trigonal ordered SnS₁.₆Se₀.₄ (P3̄m1), P3̄m1 atomic arrangement with 20% mixed pairs by DFT-LDA -> ΔE_f -0.49 eV per atom
hexagonal Pd₃Au₃Sn₂ (P6̄m2), at the lattice parameters of Ni₃Au₃Sn₂ by GGA-PBEsol -> computed VBM–CBM gap 0.00 eV
zinc blende ZnS (F4̄3m), under biaxial strain of -1.5% in the (110) plane by PET-OMat-S (machine-learned potential) -> average volume per atom 19.8 A^3/atom; vs experimental value: unstrained ZnS (F-43m): volume 19.09 Å³/atom (diffraction)
tetragonal Cs₂NaSbCl₆ (P4/mmm), P4/mmm atomic arrangement with 67% mixed pairs by PET-MAD-S 1.6 (machine-learned potential) -> average volume per atom 31.5 A^3/atom
monoclinic Sn₂HfGeSi₂N₈ (Cm), uniaxial strain ∥ [001]: +0.8% by GGA-PBEsol -> computed VBM–CBM gap 1.07 eV
orthorhombic MoCrO₆ (Amm2), under biaxial strain of -1.5% in the (001) plane by r²SCAN -> maximum distance from Cr to its first-shell neighbors 1.761 Å, out-of-plane strain normal to (001) 2.248 %
orthorhombic HfSi₃O₈ (Fmm2), external pressure of 1.5 GPa by GGA-PBEsol -> computed minimum direct band gap 4.989 eV
hexagonal TaWS₄ (P6̄m2) by PBE+D3(BJ) -> ΔE_f -1.04 eV per atom
trigonal PbGe₅C₆ (P3m1), at the lattice parameters of PbSi₅C₆ by GGA-PBEsol -> harmonic average of the effective mass of holes over crystal directions 0.549 m_0
ScCa2BiO6 (P4/mmm) by MACE-MPA-0 (machine-learned potential) (remark: without LO-TO splitting) -> top zone-centre optical mode 695 cm^-1
cubic HgTi₃ (Pm3̄m) by MACE-MPA-0 (machine-learned potential) -> ΔE_f -0.04 eV per atom
AgBiTa2O7 (P4/mmm) by GGA-PBEsol -> harmonic average of the effective mass of holes over crystal directions 0.828 m_0
rhombohedral ordered Si₀.₅Sn₀.₅ (R3m) by GGA-PBEsol -> calculated density 4.530 g/cm3, average nearest-neighbor distance ⟨d_NN⟩ 2.592 Å, a-axis lattice constant 4.235 Å, unit-cell edge length c 93.56 Å, mean bond length between the Sn site and its 4 nearest neighbours 2.595 Å
tetragonal WO₃ (P4/nmm) by GGA-PBEsol -> computed minimum direct band gap 0.548 eV; vs experimental value: WO3 (P21/c): smallest direct gap 3.5 eV (direct optical gap, photoelectrochemical)
trigonal ordered AlSe₀.₆₂₅S₀.₃₇₅ (P3m1), at the lattice parameters of Ga₈Se₅S₃ by HSE06@PBE -> computed VBM–CBM gap 1.76 eV
tetragonal WNi (P4/mmm), under biaxial strain of +1.6% in the (001) plane by r²SCAN -> out-of-plane strain normal to (001) -1.728 %